Mg2Cd3AuCu2 [C222, no. 21] | AM05 | DOS within ~0.2 eV of E_F 0.240 states/eV per atom
pyrite-type titanium(IV) oxide [Pa-3, no. 205] | M06-SX | absorption edge at α = 10 μm⁻¹ 4.171 eV | reflectivity R(λ = 589 nm) 21.08 % | n(589 nm) 2.697 | extinction coefficient κ (λ = 589 nm) 0.000 | n(193 nm) 1.772 | extinction coefficient κ (λ = 193 nm) 1.604; vs lab value: TiO2 (anatase, I41/amd): refractive index 2.6 (at 589 nm, natural mineral)
Fe3CoPdMn [P3m1, no. 156], at p = 10 GPa | DFT-LDA | calculated bandgap 0.00 eV
NiCr2SnO6 [R3], -1.5% biaxial strain in the (11-20) plane | PBEsol+DMFT | largest screened d-shell local moment in the paramagnetic phase 2.924 Bohr magnetons | largest instantaneous d-shell magnetic moment 3.060 Bohr magnetons
PdF2-type nickelous fluoride [Pa-3, no. 205], parallel magnetic moments | WC | magnetic moment per atom 0.67 Bohr magnetons per atom
NaICl2 [P63/mmc, no. 194] | DFT (PBEsol) (remark: without LO-TO splitting) | maximum zone-center phonon frequency (no LO-TO splitting) 291 cm-1
Cr2InC [R3m, no. 160] | DFT (PBEsol) (remark: without LO-TO splitting) | maximum zone-center phonon frequency (no LO-TO splitting) 672 cm-1
ordered GeSe0.5Te0.5 [P21/m, no. 11], +1.12% shear, axes [100] and [010] | HSE06@PBE (remark: doubtful: the k-points may have missed a band edge, or a crossing of bands) | calculated bandgap 0.49 eV
inverse perovskite Ti3InN, -2.4% uniaxial deformation along [001] | HSE06 hybrid DFT | strain energy per atom -7.551 meV/atom | uniaxial tensile stress (negative in compression) 1.724 GPa
EuCl3 [P63/m] | HSE06 hybrid DFT (remark: doubtful) | calculated bandgap 1.14 eV
CuC6F5 [Cmcm] | rev-vdW-DF2 | formation energy -0.63 eV atom⁻¹
InGa3Tl4Se8 [P3m1, no. 156], +1% (0001) biaxial strain | rev-vdW-DF2 | atomic volume 28.9 A^3/atom
TiNiSi-type MnCoSi, +3% (001) biaxial strain | PET-OMat-S (machine-learned potential) | atomic volume 12.4 A^3/atom; vs lab value: unstrained MnCoSi (Pnma): volume 12.27 Å³/atom (diffraction)
CaV2O4 [Fd-3m, no. 227] | MN15 | magnetic moment per atom 0.57 Bohr magnetons per atom
In4GaSb2As3 [Cm, no. 8], +1% (100) biaxial strain | r2SCAN meta-GGA | strain energy per atom 1.913 meV/atom | direction-averaged in-plane stress σ_ip (positive for tension) 1.048 GPa
Cd3HgSeTe3 [P3m1, no. 156] | MVS | CBM effective mass 0.15 m₀